{"formula": "FeSi", "sg": "P6/mmm, no. 191", "observed": "FeSi (P213): formation enthalpy = -19 kcal/mol (298 K)", "xc": "RPA@PBEsol", "remark": "doubtful: it includes the strain energy of another functional's geometry", "ΔHf [eV per atom]": -0.17}
{"formula": "HfZr2S6", "sg": "P-3m1, no. 164", "xc": "LAK", "me* [m_e]": 0.61}
{"formula": "Ba3SnO5", "sg": "P-43m, no. 215", "xc": "DD-RSH-CAM", "calculated smallest valence-to-conduction band gap at the same k-point [eV]": 3.838}
{"formula": "TiGe", "sg": "Cmmm", "xc": "MS2", "calculated energy gap [eV]": 0.00}
{"formula": "TiO", "sg": "F-43m", "observed": "TiO (Fm-3m): volume = 9.11 Å³/atom (diffraction)", "xc": "r²SCAN", "volume per atom [A^3/atom]": 12.3}
{"formula": "PtAu", "sg": "R-3m, no. 166", "xc": "MACE-MPA-0 (machine-learned potential)", "volume per atom [A^3/atom]": 16.7}
{"formula": "Be2Cd3Se2Te3", "sg": "R3m, no. 160", "xc": "GGA-PBEsol", "harmonic mean of the directional hole effective masses [m_e]": 0.236}
{"formula": "C6H18Cr2N12", "sg": "R-3", "case": "-0.8% uniaxial strain along [1-100]", "xc": "r²SCAN", "total magnetic moment per atom [Bohr magnetons per atom]": 0.16}
{"formula": "C28H20F4N6", "sg": "P21/m, no. 11", "case": "at 1.5 GPa", "observed": "C28H20F4N6 (P21/m) at ambient pressure: volume = 10.41 Å³/atom (300 K, diffraction)", "xc": "PET-OMAD-S+D3(BJ) (machine-learned potential)", "volume per atom [A^3/atom]": 9.1}
{"formula": "VSb3Se8", "sg": "R-3m, no. 166", "xc": "vdW-DF2", "electronic density of states near the Fermi level (within about 0.4 eV) [states/eV per atom]": 0.630, "spin polarisation near the Fermi level [%]": 9.78, "largest local spin magnetic moment μ_spin [μB]": 1.062}
{"formula": "scheelite SrWO4", "xc": "evGW0@PBEsol", "calculated energy gap [eV]": 7.09}
{"formula": "CsZn4Bi2As", "sg": "P4/mmm, no. 123", "xc": "PET-OMat-S (machine-learned potential)", "remark": "doubtful: the cell is unstable against strain in DFT", "bulk elastic modulus [GPa]": 25}
{"formula": "FeMg2Al3Ga3", "sg": "P-62m", "xc": "PBEsol+DMFT", "largest local d moment surviving at long times in the paramagnet [μB]": 0.385, "maximum instantaneous local moment of a d shell [μB]": 1.661, "quasiparticle mass enhancement factor m*/mb": 1.207}
{"formula": "ScAs", "sg": "Pm-3m, no. 221", "case": "on the lattice of ScSb", "xc": "r²SCAN", "mean NN distance [Å]": 3.140, "⟨dNN⟩ (As site, 8-fold coordination) [Å]": 3.140}
{"formula": "RuAu7", "sg": "Fm-3m, no. 225", "case": "on the lattice of RuIr7", "xc": "GGA-PBEsol", "total magnetic moment per atom [Bohr magnetons per atom]": 0.00}
{"formula": "BiSb2Te4", "sg": "R-3m, no. 166", "xc": "BEEF-vdW", "volume per atom [A^3/atom]": 35.2}
{"formula": "C12H10N2Te2", "sg": "P1", "case": "at 1.5 GPa", "xc": "HSE06+D3(BJ)", "calculated energy gap [eV]": 2.35}
{"formula": "Fe2Co2Al7", "sg": "C2/m, no. 12", "xc": "EAM (force field)", "remark": "without LO-TO splitting", "highest-frequency Γ mode without LO–TO splitting [cm⁻¹]": 332}
{"formula": "AgCu3", "sg": "C2/m, no. 12", "case": "+2.4% biaxial strain in the (001) plane", "xc": "v2-sregTM", "electronic density of states near the Fermi level (within about 0.2 eV) [states/eV per atom]": 0.310, "mean Fermi velocity ⟨vF⟩ [10⁵ m/s]": 9.870}
{"formula": "ZnBi2", "sg": "P-3m1, no. 164", "case": "+5.4% shear strain between [1-100] and [0001]", "xc": "r²SCAN", "mean NN distance [Å]": 2.789, "shortest Bi nearest-neighbour distance [Å]": 2.789, "maximum first-shell bond length around bismuth [Å]": 3.120}
{"formula": "Zn2GeO4", "sg": "R-3, no. 148", "observed": "a = 14.27, c = 9.581 Å (diffraction), density = 4.82 g/cm³ (hexagonal)", "xc": "HSE", "lattice parameter a [Å]": 14.30, "unit cell dimension c [Å]": 9.552, "calculated density [g/cm3]": 4.726, "mean NN distance [Å]": 1.809, "shortest Zn nearest-neighbour distance [Å]": 1.947, "maximum first-shell bond length around zinc [Å]": 1.986}
{"formula": "Nb3B4", "sg": "Immm, no. 71", "observed": "volume = 10.97 Å³/atom (diffraction)", "xc": "LDA", "volume per atom [A^3/atom]": 10.1}
{"formula": "GaAl3BP5", "sg": "R3m", "case": "+0.5% biaxial strain in the (10-10) plane", "xc": "evGW0@r2SCAN", "calculated energy gap [eV]": 2.04}
{"formula": "CrNi3", "sg": "P63/mmc, no. 194", "xc": "v2-sregTM", "remark": "not the ground state", "total magnetic moment per atom [Bohr magnetons per atom]": 0.51}